Ti<sub>2</sub>NbVN<sub>4</sub> [#160], -3% biaxial strain in the (10-10) plane | MACE-MPA-0 (machine-learned potential) | volume: 9 Å³ per atom
Ge3Si3N8 [Pm], +2% biaxial strain in the (010) plane, other dimensions held | PBEsol (remark: doubtful) | hole mass (harmonic mean over directions): 6.668 m_e | energy relative to the unstrained cell: 13.74 meV/atom
MgCd2ZnSe4 [Pm] | r2SCAN | volume: 27 Å³ per atom
RhCo<sub>2</sub>Ag [#156] | SCAN | density of states within about 0.2 eV of the Fermi level: 0.679 states/eV per atom | mean Fermi velocity: 4.134 10⁵ m/s | spin polarisation near the Fermi level: -49.30 % | largest spin moment on one atom: 2.024 μB
ScFe<sub>2</sub>VO<sub>6</sub> [#36] | PBE+U | largest spin moment on one atom: 3.730 μB
Hf<sub>2</sub>SnSiO<sub>8</sub> [#119], -1.5% biaxial strain in the (110) plane | r2SCAN | mean electron mass: 0.59 electron masses
IrCuAl2 [P4/mmm] | LAK | density of states within about 0.2 eV of the Fermi level: 0.256 states/eV per atom | mean Fermi velocity: 6.994 10⁵ m/s
GaAlNSb [#25] | r2SCAN | density of states within about 0.2 eV of the Fermi level: 0.275 states/eV per atom | mean Fermi velocity: 7.961 10⁵ m/s
MnSe [#194], +0.5% uniaxial strain along [0001] | PBEsol | net moment: 0.0 μB per atom
PtSi [#186] | PET-MAD-S 1.6 (machine-learned potential) (remark: doubtful: it relaxed to a cell whose proportions differ from the given one's by over 8%) | energy of formation: -0.4 eV per atom [experiment: PtSi (Pnma): formation enthalpy = -120 kJ/mol (298.15 K)]
cuprite (Cu<sub>2</sub>O), +2% uniaxial strain along [110], other dimensions held | rigid-ion Morse (force field) | energy relative to the unstrained cell: 2.064 meV/atom | uniaxial stress, positive in tension: 2.527 GPa
AgNiTiO<sub>4</sub> [#74] | PBE+U | net moment: 0.1 μB per atom
TaTi<sub>3</sub>C<sub>4</sub> [#221] | PBE | density of states within about 0.2 eV of the Fermi level: 0.223 states/eV per atom | shear modulus (Hill average): 193.2 GPa | Young's modulus (Hill average): 468.5 GPa | elastic constant C11: 550.5 GPa | elastic constant C12: 131.9 GPa | elastic constant C44: 183.2 GPa
AuBiF<sub>4</sub> [#65] | SevenNet-l3i5 (machine-learned potential) (remark: doubtful: it relaxed to a cell whose proportions differ from the given one's by over 8%) | lowest optical phonon at the zone centre (negative if imaginary): -119.5 cm⁻¹
Ru<sub>3</sub>NiSi<sub>8</sub> [#65] | PW91 | density of states within about 0.4 eV of the Fermi level: 0.466 states/eV per atom
Ge<sub>5</sub>Si<sub>9</sub> [#5], +1.6% biaxial strain in the (001) plane | Tersoff (force field) | energy relative to the unstrained cell: 5.595 meV/atom | mean in-plane stress, positive in tension: 2.639 GPa
RbNaPtI<sub>6</sub> [#216] | PBEsol | energy of formation: -0.9 eV per atom
Zn2SeTe [P-4m2] | PET-MAD-S 1.6+D3(BJ) (machine-learned potential) (remark: without LO-TO splitting) | top optical phonon: 202 cm⁻¹
Ti<sub>5</sub>Ga<sub>4</sub> [#193], +3% uniaxial strain along [0001] | optB88-vdW | density of states within about 0.4 eV of the Fermi level: 1.117 states/eV per atom
SnSi<sub>3</sub>C<sub>4</sub> [#215] | PBE | bulk modulus: 187 GPa
NbTe<sub>2</sub> [#205] | PBE (remark: doubtful: it includes the strain energy of another functional's geometry) | energy relative to the octahedral (1T) structure: 342.5 meV/atom
CuAl3 [Pm-3m] | PBE (remark: without LO-TO splitting) | top optical phonon: 325 cm⁻¹
Sc3InN4 [Cmmm], -1.2% biaxial strain in the (001) plane | LDA | hole mass (harmonic mean over directions): 0.376 m_e | energy relative to the unstrained cell: 4.625 meV/atom | mean in-plane stress, positive in tension: -5.777 GPa
In<sub>2</sub>Al<sub>5</sub>P<sub>7</sub> [#160] | PET-OMAD-S (machine-learned potential) (remark: without LO-TO splitting) | top optical phonon: 454 cm⁻¹
SnSiGe<sub>2</sub> [#156], at 1.5 GPa | PBE | density of states within about 0.2 eV of the Fermi level: 0.085 states/eV per atom
MgCdSe<sub>2</sub> [#156] | LDA | mean electron mass: 0.11 electron masses
ε-Fe, +1.12% shear strain between [1-100] and [11-20] | PET-OMat-S (machine-learned potential) | energy relative to the unstrained cell: 0.567 meV/atom | shear stress: 1.564 GPa
CoPt<sub>2</sub>Ni<sub>9</sub> [#123] | PET-OMat-S (machine-learned potential) | elastic constant C44: 121.4 GPa
Y<sub>2</sub>PTe<sub>2</sub>S [#164] | r2SCAN | lattice constant a: 3.949 Å | lattice constant c: 10.97 Å | density: 5.559 g/cm³ | mean distance to the nearest neighbour: 2.816 Å | shortest distance from P to its first shell of neighbours: 2.908 Å | longest distance from P to its first shell of neighbours: 2.908 Å
cubic InN, -2.4% biaxial strain in the (001) plane, other dimensions held | LDA | computed band gap: 0.0 eV [experiment: unstrained InN (zincblende, F-43m): band gap = 0.61 eV (direct)]
CdZnGa4O8 [F-43m] | GFN1-xTB (tight binding) (remark: without LO-TO splitting) | top optical phonon: 530 cm⁻¹
WMoS<sub>2</sub>Se<sub>2</sub> [#8] | PBE+D3(BJ) | hole mass (harmonic mean over directions): 0.764 m_e